Calculated properties

NiAlCl₆ in C2/m, (100) plane strained biaxially by +3% | r²SCAN+rVV10 | largest spin moment on one atom: 0.878 μB | energy relative to the unstrained cell: 10.30 meV/atom | mean in-plane stress, positive in tension: 2.695 GPa
ordered Sn₀.₅Ge₀.₅Bi₂Se₄ in R3m | r²SCAN-L | volume: 32.3 Å³/atom
ordered LaTa₀.₅Nb₀.₅O₄ in P-1, lattice fixed to that of Lu₂TaNbO₈ | HSE06 | theoretical band gap: 5.25 eV
Hf₂NbS₅Te in P3m1 | r²SCAN+rVV10 | energy of formation: -1.47 eV/atom
Au₂Pb₅ in R-3m, pressure: 1.5 GPa | EAM (force field) | volume: 29.1 Å³/atom
MgVO3 in Cmcm, -1% biaxial strain in the (010) plane | GGA-PBEsol | theoretical band gap: 0.89 eV
Ta₄RuCo₇ in P2/m | r²SCAN (remark: doubtful: it includes the strain energy of another functional's geometry) | energy of formation: -0.10 eV/atom
MoCo₃ in Pmmn | LDA | net moment: 0.23 μB/atom
Mo₁₅Co in Pm-3m, [111] axis strained uniaxially by +1.5% | LDA | net moment: 0.09 μB/atom
Pb₂Cu₂CoO₂S₂ in I4/mmm | GGA-PBEsol | density: 8.367 g/cm³ | mean distance to the nearest neighbour: 2.266 Å | lattice constant a: 3.780 Å | lattice constant c: 19.36 Å | mean distance from the Pb site to its 4 nearest neighbours: 2.628 Å
Sn₄SbAs₂ in P1 | PET-OMat-S (machine-learned potential) (remark: doubtful: it relaxed to a cell whose proportions differ from the given one's by over 8%) | shear modulus (Hill average): 10.37 GPa | Young's modulus (Hill average): 28.17 GPa | highest zone-centre vibration of the computed cell: 191.0 cm⁻¹ | energy relative to the I-42m order: 6.981 meV/atom | Poisson's ratio (Hill average): 0.359 | longitudinal speed of sound in a polycrystal: 2.906 km/s
TlPS₃ in Immm | r²SCAN | energy of formation: -0.44 eV/atom
In₅AlP₅Sb in Pmm2 | r²SCAN (remark: doubtful) | hole mass (harmonic mean over directions): 0.200 m_e
NbAs2 in Pa-3 | r²SCAN | energy of formation: 0.08 eV/atom
AgIr₂Cu₂₁ in P2/m | GGA-PBEsol | density of states within about 0.4 eV of the Fermi level: 0.455 states/eV per atom
InB3N4 in Imm2 | PET-MAD-S 1.6+D3(BJ) (machine-learned potential) (remark: without LO-TO splitting) | top optical phonon: 1660 cm-1
Cs2AuRhF6 in Fm-3m | HSE06 | theoretical smallest direct gap: 2.885 eV | median energy of the optical transitions: 12.28 eV
CuCNTe in P6₃mc | GGA-PBEsol | theoretical smallest direct gap: 1.393 eV
BaZnGa₂Ge in C2 | GGA-PBEsol | density of states within about 0.4 eV of the Fermi level: 0.301 states/eV per atom | energy relative to the I-4m2 order: -9.964 meV/atom
NbWTe₄, freestanding sheet | GGA-PBEsol | work function: 5.01 eV
GaS (gallium monosulfide) in R-3m, (10-10) plane strained biaxially by -1% | rev-vdW-DF2 | volume: 21.5 Å³/atom; vs lab value: unstrained GaS (P63/mmc): volume 21.57 Å³/atom (diffraction)
LaAuCuGa₂ in P4/nmm, (001) plane strained biaxially by +1% | r²SCAN | strain normal to the (001) plane: -1.069 %
Ag₃CuRu₂ in Amm2, (001) biaxial strain, ε∥ = +1.5%, ε⊥ = 0 | LDA | net moment: 0.15 μB/atom
La3Au3AsP2H3 in R3 | r²SCAN | volume: 18.1 Å³/atom